First-principles data

| compound | space group | case | functional | remark | result | lab value |
|---|---|---|---|---|---|---|
| Y2Zn2Te | #187 | - | r2SCAN+rVV10 | - | plasma frequency along a 3.23 eV; plasma frequency along b 3.23 eV; plasma frequency along c 2.09 eV; highest plasma frequency of any direction 3.23 eV | - |
| LaMg3Ir | #11 | - | Eliashberg theory (on r2SCAN's linear response, with PBEsol's spin-orbit correction) | - | product of λ and the phonons' mean square energy in r2SCAN, with any correction for spin-orbit coupling 91 meV²; logarithmic mean energy of the phonons that couple in r2SCAN, with any correction for spin-orbit coupling 10.3 meV | - |
| Sr6LaMn(BO3)6 | #2 | - | r2SCAN+U | the magnetic order is undecided | largest atomic moment 3.40 μB; magnetisation 0.11 T; lead of parallel spins over the best other order 0.0 meV per magnetic atom | - |
| K2ThS3 | #12 | - | r2SCAN+rVV10 | - | shear modulus 22 GPa; Young's modulus 55 GPa | - |
| rhombohedral C60 polymer (C) | R-3m | - | strained cells' levels (r2SCAN, without spin-orbit coupling) | - | electrons' deformation potential 1.3 eV | - |
| kesterite Ag2ZnSiS4 | - | - | Boltzmann equation in r2SCAN | - | share of the lattice thermal conductivity that is tunnelling between modes in r2SCAN at 300 K 16.63 %; ratio of the best direction's lattice thermal conductivity to the worst's at 300 K by the Boltzmann equation in r2SCAN 1.23; lattice thermal conductivity in its worst direction at 300 K by the Boltzmann equation in r2SCAN 0.67 W/(m K); mean width of the phonons, as a share of their frequency, in r2SCAN at 300 K 4.4 %; mean lattice thermal conductivity at 300 K by the Boltzmann equation in r2SCAN 0.77 W/(m K) | - |
| YNi2Si2 | #139 | - | r2SCAN+rVV10 | - | net magnetic moment 0.0 μB/atom | - |
| C40 CrSi2 | - | temperature: 300 | Boltzmann equation in PET-MAD, on a structure that the potential relaxed and DFT didn't | - | share of the lattice thermal conductivity that is tunnelling between modes at 300 K by the Boltzmann equation in a learned potential 2.14 %; share of the heat-carrying phonons' scattering that is by four-phonon collisions at 300 K by the Boltzmann equation in a learned potential 6.4 %; free path beyond which half of the heat is carried at 300 K by the Boltzmann equation in a learned potential 29.7 nm; lattice thermal conductivity along a at 300 K by the Boltzmann equation in a learned potential 16.27 W/(m K); lattice thermal conductivity along b at 300 K by the Boltzmann equation in a learned potential 16.27 W/(m K); lattice thermal conductivity along c at 300 K by the Boltzmann equation in a learned potential 24.88 W/(m K) | thermal conductivity = 10.5 W/(m K) (single crystal, in the basal plane, 300 K, less the electrons' part), thermal conductivity = 14.5 W/(m K) (single crystal, along c, 300 K, less the electrons' part) |
| Hg3CrO6 | #2 | - | HSE06, with r2SCAN's spin-orbit correction | - | calculated band gap in the photodiode 2.43 eV | - |
| MgZr3N | #221 | element: Zr | r2SCAN, harmonic | - | lowest optical phonon at Γ (negative if imaginary) by r2SCAN 164 cm⁻¹; highest phonon at Γ without the LO shift by r2SCAN 517 cm⁻¹; lowest phonon among the waves that double the cell (negative if imaginary) by r2SCAN 25 cm⁻¹; most imaginary phonon (negative, or 0 if there is none) by r2SCAN 0 cm⁻¹; top of the phonon spectrum by r2SCAN 517 cm⁻¹; mean phonon frequency by r2SCAN 238 cm⁻¹ | - |
| Ti2SnO6 | #162 | - | HSE06, on the structure from r2SCAN | - | electronic permittivity in HSE06 5.12 | - |
| WC-type VN | P-6m2 | (11-22) surface | r²SCAN | - | surface energy 3.4 J/m2 | - |
| YMn6Ge6 | #191 | - | r2SCAN+DMFT at 600 K with a fixed double counting, paramagnetic, with an assumed rate for phonons | - | resistivity at 600 K by DMFT 174 μΩ cm; paramagnet's Seebeck coefficient at 600 K by DMFT -5 μV/K | - |
| HfTaN | P3m1 | - | the bands' velocities (r2SCAN, with PBEsol's spin-orbit correction) | - | plasma energy in r2SCAN, with any correction for spin-orbit coupling 3.35 eV | - |
| PrZnSbO | #129 | - | HSE | 4f levels left out | calculated least direct gap 0.78 eV | - |
| InSbSe | #11 | - | r2SCAN+rVV10 | - | net magnetic moment 0.0 μB/atom | - |
| CuZn2AlTe4 | #121 | - | HSE | - | calculated band gap 2.3 eV | - |
| Mg4Ag3Sn | #166 | - | Meep, on r2SCAN | - | contrast of the mask's dense lines 95.1 %; mask's difference in best focus between two pitches 20.0 nm | - |
| SrNb2O4 | Pbcm | - | Boltzmann equation in r2SCAN | - | share of the lattice thermal conductivity that is tunnelling between modes at 300 K by the Boltzmann equation in r2SCAN 1.49 %; ratio of the best direction's lattice thermal conductivity to the worst's at 300 K by the Boltzmann equation in r2SCAN 3.30; lattice thermal conductivity in its worst direction at 300 K by the Boltzmann equation in r2SCAN 8.79 W/(m K); mean width of the phonons, as a share of their frequency, at 300 K by the Boltzmann equation in r2SCAN 0.48 %; mean lattice thermal conductivity in r2SCAN at 300 K 21.04 W/(m K) | - |
| Nb3Al2C | #213 | - | r²SCAN | - | density 6.41 g/cm³; energy above competing phases -24 meV/atom; cohesive energy 6.24 eV/atom; states at Fermi level 0.29 per eV per atom | - |
| NaPt4Cd8 | #139 | - | r²SCAN | - | density 10.95 g/cm³; energy above competing phases 2 meV/atom; cohesive energy 2.85 eV/atom; states at Fermi level 0.32 per eV per atom | - |
| Ba4P2O | #14 | - | HSEsol | - | formation energy -1.6 eV/atom | - |
| Li2MnSnO4 | #7 | - | r²SCAN | - | shear modulus 30 GPa; Young's modulus 78 GPa | - |
| rutile-type FeF2 | - | - | Boltzmann equation in r2SCAN+U | - | share of the lattice thermal conductivity that is tunnelling between modes at 300 K by the Boltzmann equation in r2SCAN+U 3.08 %; mean width of the phonons, as a share of their frequency, in r2SCAN+U at 300 K 2.6 % | - |